Calculated properties

compound, space group, system, functional, volume [Å³/atom], observed
Ti2Te, C2/m, -, r2SCAN, 20.7, -
Ba4YCo3O12, C2/m, -, r2SCAN, 13.5, -
V2.5Fe2.5SiB2, I4/mcm, randomly mixed alloy, r2SCAN, 10.5, -
Zr0.75Al0.25B2, P6/mmm, randomly mixed alloy, r2SCAN, 9.9, -
NaPbYO3, P21/m, -, r2SCAN+rVV10, 15.7, -
Ca2CuZn, R3m, -, r2SCAN+rVV10, 27.4, -
Nb5SeSb3, I4/m, randomly mixed alloy, r2SCAN, 20.9, -
Dy0.5In1.5O3, Ia-3, randomly mixed alloy, r2SCAN, 13.6, -
Sr2IrCu, R3m, -, r2SCAN+rVV10, 30.5, -
Mg2Mo3O8, P63mc, -, r2SCAN+U, 11.0, "volume 10.93 Å³/atom (293 K, diffraction)"
Hf4TiN4, I4/m, -, r2SCAN, 12.4, -
Ni2FeO2(BO3), Pbam, -, r2SCAN+U, 9.4, volume 9.38 Å³/atom (diffraction)